First-principles data

Formula	Space group	System	expt.	Method	Theoretical energy gap [eV]
ordered In1.5Ga0.5O3	R-3	-	-	DFT-HSE06	3.00
Ag4V2O7	C2/c	-	-	DFT-HSE06	2.65
ZnInAsSe	Pmn21	-	-	DFT-HSE06	1.00
galena (PbS)	Fm-3m	start: r²SCAN	band gap = 0.42 eV (NaCl type)	GW (G₀W₀@r²SCAN)	0.92
ZrW2O8	P-1	-	ZrW2O8 (P213): band gap = 4.0 eV	G0W0 with spin-orbit coupling	2.68
SrCaRu2Al2B	I4mm	-	-	DFT-r2SCAN	0.00
RbYSeS	R3m	-	-	HSE06+D3	2.81
Zr11Ge5O32	P-4	-	-	DFT-r2SCAN	4.43